Simulation summary

At the HSE06 level, MgHg4SeTe4 (space group Imm2) (on the lattice of CdHg4SeTe4) shows a calculated band gap of 0.38 eV. According to HSE06, PtAg5 (space group P-62m) has a density of states N(E) averaged over approximately E<sub>F</sub> ± 0.2 eV of 0.224 states/eV per atom. According to r2SCAN+rVV10, RbInBiH (space group P3m1) (on the lattice of CsInBiH) has an elastic stiffness c44 of 10.01 GPa, a Poisson's ratio (Voigt–Reuss–Hill average) of 0.215, an aggregate compressional wave velocity V<sub>P</sub> of 2.460 km/s, a shear sound speed (polycrystalline) of 1.482 km/s and a Debye temperature derived from elastic moduli of 152.7 K. At the LDA level, CoPd (space group #51) (+3% biaxial strain in the (001) plane) shows a density of states N(E) averaged over approximately E<sub>F</sub> ± 0.2 eV of 1.214 states/eV per atom, an average Fermi velocity of 2.476 10⁵ m/s, a spin polarization near the Fermi level of -77.12 %, a maximum site-projected spin moment of 1.853 μB, a strain energy E<sub>s</sub> of 26.00 meV per atom and a mean in-plane stress σ<sub>∥</sub> (positive = tensile) of 10.33 GPa. Experimentally, unstrained CoPd (phase not stated) has an ordered moment of 1.97 μB (for Co, neutron diffraction). At the r2SCAN level, Sc<sub>2</sub>FeAl<sub>4</sub>Ga<sub>2</sub> (space group #139) shows a density ρ of 4.227 g cm⁻³, an average nearest-neighbor distance ⟨d<sub>NN</sub>⟩ of 2.583 Å, a unit cell dimension a of 4.037 Å, a c-axis length of 18.95 Å and an average distance from the Ga site to its 9 nearest neighbors of 2.813 Å. At the LC-ωPBE level, Cs<sub>3</sub>Rb<sub>2</sub>CuSbP (space group #160) shows a calculated band gap of 5.97 eV. According to PET-OMAD-S (machine-learned potential), Cd<sub>3</sub>Se<sub>2</sub>Te (space group #10) has a formation energy from the elements of -0.38 eV/atom. At the PBEsol level, V<sub>4</sub>IrNi<sub>3</sub> (space group #166) shows a net spin moment of 0.14 μ_B/atom. According to MACE-MPA-0 (machine-learned potential), MnFe<sub>2</sub>PtNi<sub>2</sub> (space group #99) (-1% biaxial strain in the (001) plane) has a volume per atom of 12.6 Å^3/atom. According to PBEsol, RbLi3S2 (space group C2/m) (+1.5% biaxial strain in the (100) plane) has a volume per atom of 20.7 Å^3/atom. At the HSE06+D3(BJ) level, C<sub>30</sub>H<sub>12</sub>O<sub>4</sub> (space group #2) (at 8 GPa) shows a calculated lowest direct band-gap energy E<sub>dir</sub> of 1.610 eV. As measured, C30H12O4 (P-1) has an optical gap of 2.2 eV (film, UV-vis absorption onset). At the PBEsol level, V<sub>3</sub>Co (space group #223) (-3% uniaxial strain along [001]) shows a volume per atom of 11.9 Å^3/atom. According to HSE06@PBE, RbTe (space group Pbam) (+2.4% uniaxial strain along [100], other dimensions held) has a calculated band gap of 1.59 eV. At the SevenNet-l3i5 (machine-learned potential) level, MnLi4Au (space group Cmmm) (remark: not the ground state) shows a Debye temperature derived from elastic moduli of 263.1 K. At the MACE-MPA-0 (machine-learned potential) level, Cr<sub>2</sub>Mo<sub>5</sub> (space group #12) shows a lowest zone-center optical phonon frequency (negative if imaginary) of 124.0 cm-1. According to LDA, diiron carbide (Fe<sub>2</sub>C) (space group #140) (at 4 GPa) has a net spin moment of 0.97 μ_B/atom. When Fe2C (ε) at ambient pressure is measured, the saturation moment per atom is 1.15 μB. According to PBEsol, Pb<sub>3</sub>SiO<sub>5</sub> (space group #140) has a hole effective mass (harmonic mean over directions) of 0.674 m_e. According to PBEsol, NbV<sub>2</sub>Sb (space group #40) has a density of states N(E) averaged over approximately E<sub>F</sub> ± 0.2 eV of 0.639 states/eV per atom, a Voigt–Reuss–Hill shear modulus of 86.36 GPa, an aggregate Young's modulus Y (VRH) of 224.4 GPa, a Poisson's ratio (Voigt–Reuss–Hill average) of 0.299, an aggregate compressional wave velocity V<sub>P</sub> of 6.003 km/s and a shear sound speed (polycrystalline) of 3.214 km/s. According to r2SCAN, SrMg<sub>2</sub>Sb<sub>2</sub>O<sub>8</sub> (space group #148) (+0.75% biaxial strain in the (0001) plane) has a hole effective mass (harmonic mean over directions) of 2.730 m_e, a strain energy E<sub>s</sub> of 0.776 meV per atom and a mean in-plane stress σ<sub>∥</sub> (positive = tensile) of 1.403 GPa. At the OFR2 level, PdIn<sub>5</sub> (space group #123) shows a density of states N(E) averaged over approximately E<sub>F</sub> ± 0.2 eV of 0.385 states/eV per atom. According to PET-OMat-S (machine-learned potential), Fe<sub>5</sub>Pt<sub>4</sub>Ni (space group #123) (+0.75% uniaxial strain along [001]) has a strain energy E<sub>s</sub> of 0.520 meV per atom and a longitudinal stress in uniaxial tension (+) or compression (−) of 1.682 GPa. At the PBEsol level, InTe<sub>2</sub> (space group #164) (+1% biaxial strain in the (10-10) plane) shows a volume per atom of 29.7 Å^3/atom. According to SOGGA11-X, Pd<sub>4</sub>Te<sub>3</sub>SeI<sub>8</sub> (space group #8) has a calculated lowest direct band-gap energy E<sub>dir</sub> of 2.011 eV. At the LDA level, K<sub>4</sub>ZnAsP (space group #160) shows a calculated lowest direct band-gap energy E<sub>dir</sub> of 0.772 eV.